Calculated properties

Calculations on MgSe$_2$ (magnesium selenide) [P$\bar{3}$m1, No. 164] with r2SCAN+D3(BJ) yield an E$_f$ of -0.52 eV/atom.

Calculations on zircon-type LuVO4 [I41/amd] with DFT-PBEsol yield an E$_f$ of -3.07 eV/atom.

Calculations on intermetallic Co$_4$PtNi$_4$ [I4/mmm, No. 139] with DFT-r2SCAN (remark: doubtful: it includes the strain energy of another functional's geometry) yield an E$_f$ of -0.05 eV/atom.

With DFT-HSE06, we obtain for Bi3AlNi12 [P4/mmm] an E$_f$ of 0.01 eV/atom.

Calculations on TiRhCoCd [F-43m] with DFT-HSE06 yield an E$_f$ of -0.24 eV/atom.

With DFT-HSE06, we obtain for intermetallic NbAgCu$_4$ [F$\bar{4}$3m, No. 216] an E$_f$ of 0.17 eV/atom.

With DFT (LDA), we obtain for GeIrF$_6$ [R$\bar{3}$, No. 148] (remark: doubtful: it includes the strain energy of another functional's geometry) an E$_f$ of -1.82 eV/atom.

With DFT (LDA), we obtain for Hf2Zn3Al3 [Pmmm] (remark: doubtful: it includes the strain energy of another functional's geometry) an E$_f$ of -0.40 eV/atom. As measured, Hf2Zn3Al3 (alloy, Pm-3m) has a formation enthalpy of -360.8 kJ/mol (300 K, direct drop calorimetry).

Calculations on intermetallic Mg$_2$Y$_3$Tl [P$\bar{3}$m1, No. 164] with mBEEF yield an E$_f$ of -0.32 eV/atom.

With MACE-MPA-0 (machine-learned potential), we obtain for intermetallic VCrFe [P4/nmm, No. 129] an E$_f$ of -0.09 eV/atom.

Calculations on intermetallic W$_3$MoCu$_2$Ru$_{10}$ [P4/mmm, No. 123] with PET-OMat-S (machine-learned potential) yield an E$_f$ of 0.10 eV/atom.

With PET-OMat-S+D3(BJ) (machine-learned potential), we obtain for AsSbSeTe$_2$ [R3m, No. 160] an E$_f$ of -0.09 eV/atom.

Calculations on intermetallic URhSn$_5$ [P4/mmm, No. 123] with DFT-HSE06 (remark: doubtful: it includes the strain energy of another functional's geometry) yield an E$_f$ of -0.35 eV/atom.

Calculations on NiB$_4$ (nickel boride) [R$\bar{3}$m, No. 166] with DFT-r2SCAN yield an E$_f$ of -0.03 eV/atom.

Calculations on Sr$_8$TiRuO$_{12}$ (strontium titanium ruthenium oxide) [R$\bar{3}$, No. 148] with MACE-MPA-0 (machine-learned potential) yield an E$_f$ of -2.74 eV/atom.

Calculations on Hf2MnFeIr2Al2 [P-4m2] with DFT-PBEsol yield an E$_f$ of -0.70 eV/atom.